DFT results

Compound & Symmetry & Theory & Result & experiment \\
\hline
orthorhombic Pd2Rh2Nb & Cmcm, orthorhombic & DFT-r2SCAN & Nb 4d partial density of states at the Fermi level per eV per Nb atom 0.33; Rh 4d partial density of states at the Fermi level per eV per Rh atom 0.94; Pd 4d partial density of states at the Fermi level per eV per Pd atom 0.57 & - \\
hexagonal Rh3ScB4 & P63/m, hexagonal & DFT-r2SCAN & real permittivity ε′ at 633 nm 7.5; dielectric loss factor ε″ at 633 nm wavelength 30 & - \\
tetragonal PtCoMn2 & P4/mmm, tetragonal & DFT-r2SCAN & saturation magnetization 1.98 T; Fermi-level spin polarization 77 % & - \\
orthorhombic RuMnCr & Imma, orthorhombic & DFT-r2SCAN & reflectance at a wavelength of 450 nm 64 %; reflectance at a wavelength of 550 nm 64 %; reflectance at a wavelength of 633 nm 67 %; reflectance at a wavelength of 650 nm 68 % & - \\
tetragonal OsK2Br6 & I4/mmm, tetragonal & r2SCAN+rVV10 shifted to the HSE06 gap & computed excess of the optical onset over the energy gap 1.15 eV; photon energy hν at the 10 per micron onset of direct absorption 2.56 eV; direct-transition absorption coefficient α(589 nm) 0.46 per μm; ideal solar cell efficiency for a 0.5 μm thick absorber with direct absorption only 8.6 % & - \\
trigonal ordered MoTe0.5Se0.5S & P3m1, trigonal & r2SCAN+rVV10 & reflectance at a wavelength of 450 nm 47 %; reflectance at a wavelength of 550 nm 43 %; reflectance at a wavelength of 633 nm 41 %; reflectance at a wavelength of 650 nm 41 % & - \\
LaSeS & P21/c & r2SCAN shifted to the HSE06 gap & long-wavelength refractive index 3.21; ε∞ 10.3; refractive index at 589 nm 3.67; static electronic birefringence 0.879; birefringence at 589 nm 1.132; photon energy hν at the 1 per micron onset of direct absorption 1.77 eV & - \\
trigonal HfBiSbO6 & P-31c, trigonal & DFT-r2SCAN & mean atomic volume 13.8 Å3/atom & - \\
orthorhombic Pt14IrMn & Amm2, orthorhombic & DFT-r2SCAN & dNN(Ir–Pt) 2.74 Å; dNN(Mn–Pt) 2.74 Å; Pt–Pt nearest-neighbor distance 2.75 Å & - \\
cubic PdCoV6 & Pm-3, cubic & DFT-r2SCAN & mean atomic volume 13.0 Å3/atom & - \\
C8H14N4O & P-1 & r2SCAN+rVV10 & elastic constant C24 3.2 GPa; elastic constant C25 -4.0 GPa; elastic constant C26 -8.2 GPa; elastic constant C34 0.0 GPa; elastic constant C35 2.3 GPa; elastic constant C36 2.0 GPa & - \\
monoclinic C10H8BrN & P21/c, monoclinic & DFT-HSE06 & computed Eg^dir 3.03 eV; computed band gap with SOC 3.03 eV & - \\
Ce2N2Se & P63/mmc & r2SCAN+SOC & hole-band spin splitting 0.00 meV; α (VB spin splitting) 0.00 eV Å; spin-splitting energy ΔE (CB) 0.00 meV; conduction-band spin-splitting coefficient α 0.00 eV Å & - \\
orthorhombic AlGaFe & Pmmm, orthorhombic & DFT-r2SCAN & average volume of iron atoms by Bader partitioning 18.1 Å3; average volume of gallium atoms by Bader partitioning 17.3 Å3; average volume of aluminum atoms by Bader partitioning 10.9 Å3 & - \\
rhombohedral Au5Ba & R32, rhombohedral & DFT-r2SCAN & 5p orbital population per Ba atom (occupied states) 6.0; EF-referenced center of mass of the occupied Ba 5p partial DOS -13.13 eV; 5d orbital population per Au atom (occupied states) 9.8; EF-referenced center of mass of the occupied Au 5d partial DOS -3.86 eV & - \\
Hf6ZnAl & P4/mmm & DFT-r2SCAN & g(EF) 0.86 per eV per atom & - \\
BaZn2Ga6 & P4/mmm & DFT-r2SCAN & width of the photon-energy range with hyperbolic dispersion 0.26 eV; average imaginary part of the interband relative permittivity (800–2500 nm) 47 & - \\
orthorhombic AgFeSe2O6 & Pna21, orthorhombic & r2SCAN+U & B/G 2.30; longitudinal acoustic velocity 4.21 km/s; vt 2.21 km/s; average speed of sound 2.47 km/s; characteristic Debye temperature Θ 304 K; κL,min 0.82 W/mK & - \\
trigonal LuLiTeS & P3m1, trigonal & r2SCAN shifted to the HSE06 gap+SOC & computed excess of the optical onset over the energy gap 1.09 eV; photon energy hν at the 10 per micron onset of direct absorption 3.50 eV; direct-transition absorption coefficient α(589 nm) 0.00 per μm; ideal solar cell efficiency for a 0.5 μm thick absorber with direct absorption only 1.5 % & - \\
monoclinic In2Ca3As4 & C2/c, monoclinic & r2SCAN+rVV10 & zz component of the In electric-field-gradient tensor in its principal axis system 1.92 ×10²¹ V/m²; EFG asymmetry parameter η at the In site 0.72; magnitude of the In quadrupole coupling constant 35.8 MHz; highest zero-field quadrupole resonance frequency of the In nuclei 5.71 MHz & - \\
trigonal Rb6OTe2 & P-3m1, trigonal & r2SCAN+rVV10 & average Bader charge of Rb 0.75 e; average Bader charge of O -1.50 e; average Bader charge of Te -1.49 e & - \\
monoclinic AmS2 & P21/c, monoclinic & DFT-r2SCAN & local magnetic moment on Am 5.96 Bohr magnetons & - \\
triclinic TiGaIn2Br6 & P-1, triclinic & r2SCAN+U+rVV10 shifted to the HSE06 gap & refractive index at 589 nm in a direction 25° from the a axis 2.36; real part of the refractive index at 589 nm with the electric field 53° off the b axis 2.43; real part of the refractive index at 589 nm with the electric field 52° off the b axis 2.49 & - \\
monoclinic WCsCl6 & C2/c, monoclinic & r2SCAN+U+rVV10 & mean atomic volume 27.8 Å3/atom & volume = 28.68 Å³/atom (diffraction) \\